DFT results

B20-type manganese monogermanide, pressurized to 15 GPa by LDA => magnetic moment 0.93 μB per atom; vs observed: MnGe (cubic B20 (FeSi type), P213) at ambient pressure: saturation moment per atom = 1 μB (ceramic, high-field magnetisation)
magnesium cadmium aluminum oxide (MgCdAl4O8) (F-43m, cubic) by PET-MAD-S 1.6 (machine-learned potential) => volume 10.0 A^3/atom
rutile tin(IV) oxide (P42/mnm, tetragonal), -3% biaxial strain parallel to (110), zero out-of-plane strain by rigid-ion Morse (force field) => energy relative to the unstrained structure 41.25 meV/atom, mean in-plane stress σ∥ (positive = tensile) -19.92 GPa
zirconium copper palladium arsenide (Zr4CuPdAs6) (I-42m, tetragonal) by PBEsol => DOS near EF (about ±0.4 eV) 0.428 states/eV per atom, VRH shear modulus G 48.67 GPa, VRH Young's modulus 129.6 GPa, highest phonon frequency at q = 0 for the cell used in the calculation 246.2 cm⁻¹, Poisson's ratio (Voigt–Reuss–Hill average) 0.332, vL (polycrystal) 5.069 km/s
CdGa4P4Se (R3m) by r²SCAN => volume 21.6 A^3/atom
intermetallic ScNi (R-3m, rhombohedral) by revTPSS => DOS near EF (about ±0.4 eV) 0.687 states/eV per atom
AsAu3Te4 (I-42m, tetragonal), lattice fixed to that of Cu3AsTe4 by HSE06 => DOS near EF (about ±0.2 eV) 0.141 states/eV per atom
cinnabar-type mercury(II) telluride, biaxially strained by -2% in the (11-20) plane by PBEsol => wavenumber of the lowest-lying optical phonon at the Brillouin zone centre (negative if imaginary) 23.87 cm⁻¹